| compound | space group | case | theory | remark | result | expt. |
|---|---|---|---|---|---|---|
| hexagonal V$_2$MoCrN$_4$ | P-6m2 | - | HSE06 | - | average DOS within approximately ±0.2 eV of the Fermi level 0.341 states/eV per atom; arithmetic mean of the Voigt and Reuss shear moduli 269.5 GPa; VRH Young's modulus 653.7 GPa; elastic constant C$_{11}$ 673.4 GPa; elastic constant C$_{12}$ 195.9 GPa; elastic constant C$_{13}$ 199.9 GPa | - |
| cubic Cd$_3$SnO | Pm-3m | fixed Ca$_3$SnO cell | HSE06 | - | average DOS within approximately ±0.2 eV of the Fermi level 0.334 states/eV per atom | - |
| TaMnCoAl | F-43m | +1.6% biaxial strain in the (110) plane | r2SCAN | - | strain energy 9.229 meV/atom; average in-plane stress (tensile positive) 6.984 GPa | - |
| rhombohedral Nb$_4$C$_3$P | R-3m | - | PET-OMat-S (machine-learned potential) | without LO-TO splitting | highest-frequency Γ mode without LO–TO splitting 611 cm⁻¹ | - |
| orthorhombic PbZnSe$_2$ | Pmmn | - | r²SCAN+rVV10 | - | computed band gap 0.00 eV | - |
| YTaPb | P4/nmm | on the lattice of YTaGe | HISS | - | computed band gap 0.00 eV | - |
| α-molybdenum diboride | P6/mmm | under uniaxial strain of -0.5% in the [1-100] direction | HISS | - | computed band gap 0.00 eV | unstrained MoB2 (hexagonal, P6/mmm): band gap 0 eV (metallic, no gap) |
| cubic AuCu | Pm-3m | biaxially strained by +1.2% in the (001) plane | AM05 | - | volume per atom 14.3 Å^3/atom | unstrained AuCu (P4/mmm): volume 14.39 Å³/atom (diffraction) |
| octahydridosilsesquioxane (Si$_2$O$_3$H$_2$) | - | - | GLLB-SC | - | computed band gap 10.68 eV | - |
| monoclinic ordered GeSe$_{0.5}$Te$_{0.5}$ | Cm | - | GW (G₀W₀@r²SCAN) | - | computed band gap 0.71 eV | - |
| cubic CsRbCdNiF$_6$ | F-43m | AFM, alternating (001) planes | GW (G₀W₀@r²SCAN) | - | computed band gap 5.88 eV | - |
| monoclinic ordered Hf$_{0.8}$Zr$_{0.2}$S$_{0.2}$Te$_{1.8}$ | Cm | - | r²SCAN+rVV10 | - | volume per atom 30.3 Å^3/atom | - |
| rhombohedral Ca$_2$Co$_3$Cd | R-3m | 120° spin configuration | PBEsol | - | average DOS within approximately ±0.2 eV of the Fermi level 1.241 states/eV per atom; largest local spin magnetic moment μ$_{spin}$ 0.833 μB; energy relative to the state initialized with parallel spins 134.9 meV per Co atom | - |
| monoclinic ordered PbHg$_{0.5}$Zn$_{0.5}$Se$_2$ | Pm | - | HSE06 | - | computed direct band gap 1.990 eV; hole effective mass m$_h$* harmonically averaged over directions 0.565 m₀ | - |
| rhombohedral Hf$_5$C$_4$O | R-3m | fixed Ti$_5$C$_4$O cell | LDA | - | average DOS within approximately ±0.2 eV of the Fermi level 0.242 states/eV per atom | - |
| tetragonal Ba$_4$Hf$_3$TiO$_{11}$ | P4mm | - | PBEsol | - | Θ$_D$ (elastic) 452.7 K | - |